Computed values

When YAu3B2 in P6/mmm is calculated with r2SCAN-L, the heat of formation is 0.22 eV atom⁻¹.

We ran DFT (r2SCAN) on Ruddlesden-Popper Ba2ZrO4 ((001) plane strained biaxially by -4.5%, remaining dimensions unchanged) (remark: without LO-TO splitting) and found that its highest phonon wavenumber at q = 0 (without LO–TO splitting) is 679 cm⁻¹.

We ran DFT-PBEsol on TiNbRh4Al2 in Pmm2 and found that its bulk modulus K is 197 GPa.

When WNbRuCu in P2/m is calculated with DFT-PBEsol, the νH is 0.344, the speed of sound (longitudinal, polycrystalline) is 5.416 km s⁻¹, the vt (polycrystal) is 2.644 km s⁻¹ and the Debye temperature (elastic) is 362.9 K.

When Sr2Sc2O5 in C2/m (at a pressure of 2.5 GPa) is calculated with GW (G₀W₀@r2SCAN), the calculated VBM–CBM gap is 5.22 eV.

When CsRbLi2Te2 in P4mm is calculated with DFT (r2SCAN), the me* is 0.27 m_e.

We ran MACE-MPA-0 (machine-learned potential) on CoPdPt2N in P4/mmm (on the lattice of CoPdNi2N) (remark: without LO-TO splitting) and found that its highest phonon wavenumber at q = 0 (without LO–TO splitting) is 743 cm⁻¹.

We ran DFT (r2SCAN) on BiInSe2 in R-3m (remark: without LO-TO splitting) and found that its highest phonon wavenumber at q = 0 (without LO–TO splitting) is 131 cm⁻¹.

When TaRhCo4 in F-43m is calculated with DFT (r2SCAN), the atomic volume is 12.3 Å3/atom.

When Be2Sn2PAs3 in C2 ((001) plane strained biaxially by -1.5%) is calculated with PET-OMAD-S (machine-learned potential), the ΔE vs. the undeformed cell is 3.854 meV/atom and the avg. in-plane stress (+ = tension) is -1.935 GPa.

Experimentally, LaNbO4 (C2/c) has a static permittivity of 19.3 (ceramic, at microwave frequency). When fergusonite LaNbO4 is calculated with DFT-PBEsol, the static εr is 23.8.

When ZnCrF6 in R-3 (+2.4% uniaxial strain along [0001]) is calculated with HISS, the atomic volume is 12.8 Å3/atom.

When zinc-blende ZnTe (shear strain of +6.75% between the [001] and [110] directions) is calculated with DFT (LDA), the ΔE vs. the undeformed cell is 13.47 meV/atom and the σ_shear is 2.352 GPa.

We ran r2SCAN+rVV10 on Co2MnNiB2 in Fmm2 and found that its atomic volume is 8.9 Å3/atom.

We ran DFT (r2SCAN) on SrCa2PbTeSe3 in Pm and found that its frequency of the highest optical mode at Γ in the computed cell is 219.5 cm⁻¹ and its mixing energy relative to SrCa2PbTe4 and SrCa2PbSe4 in the P2/m structure is 23.68 meV/atom.

We ran DFT (LDA) on Nb2Mo3 in R-3m and found that its atomic volume is 15.7 Å3/atom.

When Ta2O5 (Pmmm) is measured, the volume is 12.73 Å³/atom (diffraction). We ran DFT (r2SCAN) on B-Ta2O5 in C2/c and found that its atomic volume is 12.0 Å3/atom.

We ran hybrid DFT (HSE06) on YTeH in P-6m2 and found that its calculated direct band gap is 2.265 eV.

When MgIn2SnS4 in I-42m is calculated with AK13, the directional harmonic mean hole mass ⟨1/mh*⟩⁻¹ is 0.705 m_e.

We ran DFT-PBEsol on MoSi2-type Au2Al in I4/mmm (remark: without LO-TO splitting) and found that its highest phonon wavenumber at q = 0 (without LO–TO splitting) is 201 cm⁻¹.

When Cs2KMoBr4F2 in I4/mmm is calculated with HSEsol, the calculated VBM–CBM gap is 2.82 eV.

We ran PBEsol+DMFT on BaMnSO in P21/m ((010) plane strained biaxially by +2%, remaining dimensions unchanged) and found that its calculated VBM–CBM gap is 3.08 eV.

When Rb2K2Sr3CaSb4 in Fmm2 is calculated with PET-OMat-S (machine-learned potential), the bulk modulus K is 15 GPa.

When Ti3Ru in Immm ((001) plane strained biaxially by -2%) is calculated with DFT (r2SCAN), the density of states within about 0.2 eV of the Fermi energy is 1.012 states/eV per atom, the ⟨vF⟩ is 2.755 10⁵ m/s, the ΔE vs. the undeformed cell is 12.11 meV/atom and the avg. in-plane stress (+ = tension) is -6.375 GPa.